formula & symmetry & case & experiment & functional & remark & result \\
\hline
Cs2SnCl2I2 & I4/mmm, #139 & biaxially strained by +1.6% in the (100) plane & - & LDA & without LO-TO splitting & maximum zone-center phonon frequency (no LO-TO splitting) 126 1/cm \\
rutile germania & - & -0.8% [001] uniaxial strain & unstrained GeO2 (rutile, P42/mnm): band gap = 4.68 eV (10 K, optical absorption) & HSE06 & - & calculated minimum direct band gap 3.786 eV \\